DFT results

When Ba substituting for Rb (next to 2 Br and 4 Cl) in Rb4Cl3Br [I4/mmm] (1 in 16) is calculated with r2SCAN+D4, the calculated largest energy gap near the Fermi level is 5.072 eV and the calculated energy gap between occupied and unoccupied states is 0.000 eV. We ran HSEsol on carbon on the nitrogen site (C_N) in AgBrH3N [P21/m, #11] (1 in every 12 substituted) (remark: doubtful) and found that its calculated largest energy gap near the Fermi level is 1.780 eV. When Sb substituting for Si in Sr3Fe3Si2NbO14 [P321] (1 in 6) is calculated with DFT (LDA) (remark: not the ground state), the calculated largest energy gap near the Fermi level is 0.502 eV and the calculated energy gap between occupied and unoccupied states is 0.000 eV. When Mg substituting for Na in NaO3Cl [P213] (1 in 8) is calculated with HISS, the calculated largest energy gap near the Fermi level is 6.078 eV, the calculated energy gap between occupied and unoccupied states is 0.401 eV, the net spin magnetisation per cell is 1 Bohr magnetons and the largest local magnetic moment (spin contribution) is 0.083 Bohr magnetons. We ran DD-r2SCANH on cadmium on the indium site (Cd_In) (site 1 of 2) in GaInN2 [Cc, #9] (1 in every 12 substituted) and found that its calculated largest energy gap near the Fermi level is 1.076 eV and its largest local magnetic moment (spin contribution) is 0.175 Bohr magnetons. Experiment gives In0.5Ga0.5N (alloy, wurtzite, P63mc) a band gap of 1.75 eV (film, 295 K, optical absorption). When a neutral nitrogen-site vacancy (V_N) in LiMgN [F-43m, #216] (supercell of 48 atoms) is calculated with DFT-r2SCAN (remark: doubtful: the moment doesn't fit the electron count, so bands are partly filled on this k-mesh), the calculated largest energy gap near the Fermi level is 2.082 eV and the calculated energy gap between occupied and unoccupied states is 0.000 eV. In the lab, undoped LiMgN (alloy, Fm-3m) shows a band gap of 3.3 eV. We ran DFT-r2SCAN on Cd substituting for Ga (site 3 of 6) in Ga6AlP3As4 [Cm] (1 in 18) (remark: doubtful) and found that its calculated largest energy gap near the Fermi level is 0.818 eV. When a neutral lithium-site vacancy (V_Li) (site 2 of 2) in BiLaLi2Se4 [P2/m, #10] (supercell of 32 atoms) is calculated with DFT-HSE06, the calculated largest energy gap near the Fermi level is 1.873 eV and the calculated energy gap between occupied and unoccupied states is 0.000 eV. When zinc on the aluminum site (Zn_Al) (site 2 of 3) in Al3AsGa2Sb4 [P1, #1] (1 in every 12 substituted) is calculated with DFT-PBEsol, the calculated largest energy gap near the Fermi level is 0.367 eV and the calculated energy gap between occupied and unoccupied states is 0.000 eV. When selenium on the tellurium site (Se_Te) (6-fold site) in α-Bi2Te3 (1 in every 21 substituted) is calculated with HSE06+D3(BJ), the calculated largest energy gap near the Fermi level is 0.660 eV and the calculated energy gap between occupied and unoccupied states is 0.660 eV. As measured, undoped Bi2Te3 (R-3m) has a band gap of 0.13 eV (298 K). When Cd4MgS8Zn3 [Pm, #6] is calculated with DFT-HSE06, the calculated largest energy gap near the Fermi level is 2.498 eV and the calculated energy gap between occupied and unoccupied states is 2.498 eV. We ran DFT-HSE06 on aluminum on the germanium site (Al_Ge) (site 2 of 2) in Ge3O8Sn [C2, #5] (1 in every 6 substituted) and found that its calculated largest energy gap near the Fermi level is 3.455 eV, its calculated energy gap between occupied and unoccupied states is 1.125 eV, its net spin magnetisation per cell is 1 Bohr magnetons and its largest local magnetic moment (spin contribution) is 0.391 Bohr magnetons. We ran DFT-HSE06 on MgH4O2I2 [C2/m] and found that its calculated largest energy gap near the Fermi level is 4.828 eV and its calculated energy gap between occupied and unoccupied states is 4.828 eV. When indium on the strontium site (In_Sr) (8-fold site) in GeO4Sr2 [P21/c, #14] (1 in every 8 substituted) is calculated with DFT-HSE06, the calculated largest energy gap near the Fermi level is 2.326 eV, the calculated energy gap between occupied and unoccupied states is 0.900 eV, the net spin magnetisation per cell is 1 Bohr magnetons and the largest local magnetic moment (spin contribution) is 0.239 Bohr magnetons. We ran DFT-HSE06 on a neutral sulfur-site vacancy (V_S) (next to 6 Sr) in BaS4Sr3 [P4/mmm, #123] (supercell of 32 atoms) and found that its calculated largest energy gap near the Fermi level is 2.472 eV, its calculated energy gap between occupied and unoccupied states is 0.533 eV, its net spin magnetisation per cell is 0.000 Bohr magnetons and its largest local magnetic moment (spin contribution) is 0.000 Bohr magnetons. We ran optB88-vdW on NaScBi2O6 [R3] and found that its calculated largest energy gap near the Fermi level is 2.067 eV and its calculated energy gap between occupied and unoccupied states is 0.872 eV. We ran DFT-PBEsol on bismuth on the beryllium site (Bi_Be) in orthorhombic BeN2Si (1 in every 8 substituted) and found that its calculated largest energy gap near the Fermi level is 1.505 eV and its calculated energy gap between occupied and unoccupied states is 0.000 eV. We ran PBEsol+D3 on a neutral sulfur-site vacancy (V_S) (site 5 of 5) in Cd2S5Se3Zn6 [P3m1, #156] (supercell of 48 atoms) and found that its calculated largest energy gap near the Fermi level is 0.998 eV and its calculated energy gap between occupied and unoccupied states is 0.998 eV. We ran DD-r2SCANH on selenium on the lead site (Se_Pb) (site 1 of 2) in O4Pb3 [Pbam, #55] (1 in every 12 substituted) and found that its calculated largest energy gap near the Fermi level is 2.379 eV and its calculated energy gap between occupied and unoccupied states is 2.379 eV. As measured, undoped O4Pb3 (red lead, P42/mbc) has a band gap of 2.14 eV. When a neutral potassium-site vacancy (V_K) in AuKRbSb [P21/m, #11] (supercell of 32 atoms) is calculated with MS-PBEl, the calculated largest energy gap near the Fermi level is 1.084 eV and the calculated energy gap between occupied and unoccupied states is 0.000 eV. When copper on the lead site (Cu_Pb) in Bi2Pb2Se5 [P-3m1, #164] (1 in every 8 substituted) is calculated with r2SCAN+rVV10, the calculated largest energy gap near the Fermi level is 0.795 eV and the calculated energy gap between occupied and unoccupied states is 0.000 eV. When a neutral oxygen-site vacancy (V_O) (site 4 of 4) in LaO6Sc2Y [Pmn21, #31] (supercell of 40 atoms) is calculated with DFT-HSE06, the calculated largest energy gap near the Fermi level is 3.593 eV and the calculated energy gap between occupied and unoccupied states is 2.156 eV. When gold on the molybdenum site (Au_Mo) in α-MoO3 [Pnma, #62] (doped with 12.5% gold) is calculated with DFT-HSE06, the calculated largest energy gap near the Fermi level is 1.803 eV, the calculated energy gap between occupied and unoccupied states is 1.803 eV, the net spin magnetisation per cell is 1 Bohr magnetons and the largest local magnetic moment (spin contribution) is 0.877 Bohr magnetons. As measured, undoped MoO3 (Pnma) has a band gap of 2.9 eV. We ran DFT-PBEsol on SiGe [Pmm2] and found that its calculated largest energy gap near the Fermi level is 0.377 eV and its calculated energy gap between occupied and unoccupied states is 0.377 eV. In experiments on Si0.5Ge0.5 (alloy, amorphous), the optical gap is 1.45 eV (film, hydrogenated a-Si,Ge:H, about 50 at.% Ge, glow discharge, Tauc plot). When a neutral germanium antisite on the uranium site (Ge_U) in scheelite-type GeO4U (supercell of 24 atoms) is calculated with DFT-PBEsol, the calculated largest energy gap near the Fermi level is 0.819 eV and the calculated energy gap between occupied and unoccupied states is 0.000 eV. When a neutral Pt vacancy (site 2 of 3) in PtSe [P42/m] (32-atom cell) is calculated with DFT-HSE06, the calculated largest energy gap near the Fermi level is 0.710 eV and the calculated energy gap between occupied and unoccupied states is 0.000 eV. We ran GW (G0W0@HSE06) on A-type Y2O3 [P-3m1] and found that its calculated largest energy gap near the Fermi level is 6.324 eV and its calculated energy gap between occupied and unoccupied states is 6.324 eV. Measurements on Y2O3 (bixbyite, Ia-3) find a band gap of 5.5 eV. When B5In2N7 [Cm, #8] is calculated with PBE0-1/3, the calculated largest energy gap near the Fermi level is 3.087 eV and the calculated energy gap between occupied and unoccupied states is 3.087 eV. We ran GW (G0W0@r2SCAN) on tellurium on the silver site (Te_Ag) in wurtzite-stannite Ag2HgSe4Sn (1 in every 8 substituted) and found that its calculated largest energy gap near the Fermi level is 0.333 eV and its calculated energy gap between occupied and unoccupied states is 0.333 eV. We ran DFT-HSE06 on ruthenium on the germanium site (Ru_Ge) in thortveitite-type Ge2O7Sc2 [C2/m, #12] (1 in every 6 substituted) and found that its calculated largest energy gap near the Fermi level is 2.805 eV and its calculated energy gap between occupied and unoccupied states is 2.805 eV. We ran DFT-r2SCAN on titanium on the vanadium site (Ti_V) in AlO4V [F-43m, #216] (doped with 12.5% titanium) and found that its calculated largest energy gap near the Fermi level is 3.400 eV and its calculated energy gap between occupied and unoccupied states is 0.000 eV. When Bi substituting for Sb (11-fold site) in Ti2Ru3Sb2 [R3m] (1 in 14) is calculated with DFT-PBEsol, the calculated largest energy gap near the Fermi level is 0.327 eV and the calculated energy gap between occupied and unoccupied states is 0.327 eV.